DFT results

According to r²SCAN+D3(BJ)-ATM, intermetallic Rh5Cu2 (No. 71) (+2.4% uniaxial strain along [001], other dimensions held) (remark: doubtful: the average over energy may be far from the value at the Fermi level itself, and can even change the other way) has a density of states within about 0.2 eV of the Fermi energy of 1.284 states/eV per atom.
According to MACE-MPA-0 (machine-learned potential), AuSi2 (Pbca) (+1.5% shear strain between [100] and [001]) has an E_strain of 0.326 meV/atom and a shear stress component of 0.394 GPa.
According to r²SCAN+D3(BJ), strontium platinum chloride (SrPtCl6) (No. 166) has a calculated energy band gap of 1.84 eV.
At the HSE06+D3(BJ) level, C24H16F4I2N2 (P-1) (+2.4% uniaxial strain along [010], other dimensions held) (remark: doubtful) shows an electron band mass of 6.08 m₀.
At the DFT-PBEsol level, Au2HgSiS3Se (Cm) shows a mass per unit volume of 7.465 g/cm3, a mean nearest-neighbour (NN) spacing of 2.269 Å, a unit-cell parameter a of 8.312 Å and a cell angle beta (conventional cell) of 126.5 deg.
At the PBEsol+D3(BJ) level, Ba2SeTe (No. 129) shows a mean atomic volume of 42.3 Å³ per atom.
According to DFT (LDA), tungsten gallium carbide (W3GaC2) (No. 194) has a density of states within about 0.4 eV of the Fermi energy of 0.600 states/eV per atom.
According to r²SCAN+rVV10, BNbSe (No. 166) has a unit-cell parameter a of 3.248 Å, a cell parameter along the c axis of 29.83 Å, a mass per unit volume of 6.681 g/cm3 and a mean nearest-neighbour (NN) spacing of 2.299 Å.
At the rMS-RPBEl level, magnesium tin selenide (MgSn4Se5) (No. 166) shows a density of states within about 0.2 eV of the Fermi energy of 0.028 states/eV per atom.
According to optB88-vdW, TaIrCu4 (F-43m) has a compression modulus of 227 GPa.
According to DFT-HSE06, intermetallic MnNi2Al3 (No. 123) (remark: doubtful: the cell isn't fully relaxed) has a ΔE_f of -0.53 eV/atom.
In the lab, NpSe (Fm-3m) shows an ordered moment of 1.3 μB (for Np). At the DFT-r2SCAN level, NaCl-type NpSe shows a density of states within about 0.2 eV of the Fermi energy of 2.069 states/eV per atom, a Fermi-surface average of v_F of 1.433 10⁵ m/s, a spin polarization near the Fermi level of 79.24 % and a largest local spin magnetic moment μ_spin of 4.090 μB.
According to DFT-PBEsol, Sn2Pb7Si (Cm) has a ΔE_f of 0.30 eV/atom.
According to PET-OMat-S (machine-learned potential), AlBGaSb3 (No. 9) (P1 order with 71% unlike pairs) has a G_VRH of 35.58 GPa, a VRH Young's modulus of 88.48 GPa, a highest zone-center phonon frequency of the computed cell of 501.8 1/cm, a ΔE relative to the Cm configuration of -16.90 meV/atom, a Poisson's ratio (Hill) of 0.243 and a Vickers hardness (empirical model) of 5.373 GPa.
According to DFT-PBEsol, lanthanum iridium oxide (La6IrO12) (No. 148) (+3% biaxial strain in the (0001) plane, other dimensions held) has a magnetic moment of 0.16 μB/atom.
According to rigid-ion Morse (force field), BaSr2Ti3O9 (P-3m1) (+2.4% uniaxial strain along [11-20]) has a mean atomic volume of 12.5 Å³ per atom.
According to DFT-r2SCAN, aluminum bismuth selenide (AlBi2Se4) (No. 166) (on the lattice of InBi2Se4) has a density of states within about 0.2 eV of the Fermi energy of 0.538 states/eV per atom.
According to DFT-r2SCAN, OPt2Se (No. 123) has a mean atomic volume of 15.3 Å³ per atom.
At the PET-OMat-S (machine-learned potential) level, intermetallic W4IrPt3 (No. 42) shows a mean atomic volume of 15.4 Å³ per atom.
At the DFT-PBEsol level, intermetallic NiAg6 (No. 139) shows a lowest zone-center optical phonon frequency (negative if imaginary) of 55.18 1/cm.
At the WC level, tin cadmium sulfide (SnCd3S4) (No. 6) shows an electron band mass of 0.34 m₀.
At the PET-OMAD-S+D3(BJ) (machine-learned potential) level, Br2S2Ti (No. 12) shows a compression modulus of 30 GPa.
According to DFT-HSE06, Mg2Y6N (Fm-3m) has a lowest zone-center optical phonon frequency (negative if imaginary) of -26.71 1/cm.
In the lab, AlH3 (Pnnm) at ambient pressure shows a volume of 9.52 Å³/atom (293 K, diffraction). According to vdW-DF-C09, alpha-alane (AlH3) (at 10 GPa) has a mean atomic volume of 6.9 Å³ per atom.
According to v2-sregTM, cobalt iridium silicide (Co3Ir2Si5) (No. 12) has a density of states within about 0.2 eV of the Fermi energy of 0.480 states/eV per atom.
Measurements on unstrained O4Sr2Ti (I4/mmm) find a volume of 13.58 Å³/atom (diffraction). At the rigid-ion Morse (force field) level, Ruddlesden-Popper O4Sr2Ti (+1% biaxial strain in the (001) plane) shows a mean atomic volume of 14.0 Å³ per atom.
According to DFT (LDA), Cu2GePbS2Se2 (No. 5) has an electron band mass of 0.71 m₀.
At the DFT-PBEsol level, iron cobalt indium nitride (FeCo2InN) (No. 123) shows a magnetic moment of 0.62 μB/atom.
At the DFT-HSE06 level, intermetallic CaCu2In (No. 166) shows a compression modulus of 45 GPa.
At the DFT-PBEsol level, lanthanum palladium arsenide (La2PdAs2) (No. 194) (+2% biaxial strain in the (0001) plane) shows a mean atomic volume of 25.0 Å³ per atom.
According to rVV10, C2H6N10O2 (No. 2) (+1% biaxial strain in the (001) plane) has an E_strain of 0.353 meV/atom and an average in-plane stress (σ_xx + σ_yy)/2 (tensile > 0) of 0.632 GPa.
At the DFT-r2SCAN level, ClEuF (No. 129) (-1% uniaxial strain along [001]) shows a magnetic moment of 2.33 μB/atom.